Simulation summary

At the r2SCAN level, CsRbBr2 [P4/mmm, no. 123] (2 + 2 superlattice) shows a volume per atom of 37.8 Å^3/atom. According to RPBE, ZrTi2VSi2Ge2 [Pmmm, no. 47] (2 + 2 superlattice) has a volume per atom of 16.2 Å^3/atom. At the PBE level, In2AlGaN4 [P2221] (2 + 2 superlattice) shows a volume per atom of 13.4 Å^3/atom. At the MACE-MPA-0 (machine-learned potential) level, Hg4Se2TeS [P3m1] (2 + 2 superlattice) shows a volume per atom of 31.6 Å^3/atom. According to Stillinger-Weber (force field), Cd4TeSSe2 [P3m1, no. 156] (2 + 2 superlattice) has a volume per atom of 28.4 Å^3/atom. At the r2SCAN level, HfZr3N4 [Cmmm] shows a volume per atom of 11.9 Å^3/atom. At the PET-MAD-S 1.6 (machine-learned potential) level, alpha-ThSi2-type LaGe2 [I41/amd] shows a volume per atom of 23.6 Å^3/atom. According to PBE, TiAl [P-6m2, no. 187] (1 + 1 superlattice) has a volume per atom of 16.7 Å^3/atom. In the lab, Cu3Sn (Cmcm) shows a volume of 14.29 Å³/atom (293 K, diffraction). At the SevenNet-0 (machine-learned potential) level, Cu3Sn [P6_3/mmc, no. 194] shows a volume per atom of 14.5 Å^3/atom. According to r2SCAN, HfZr2MoC2N2 [Cm, no. 8] (1 + 1 superlattice) has a volume per atom of 12.4 Å^3/atom. At the PBE level, HfTaNb2C4 [P-6m2, no. 187] (2 + 2 superlattice) shows a volume per atom of 13.6 Å^3/atom. According to PBEsol, FeCoPt4Ni2 [Pmmm, no. 47] (1 + 1 superlattice) has a volume per atom of 13.0 Å^3/atom.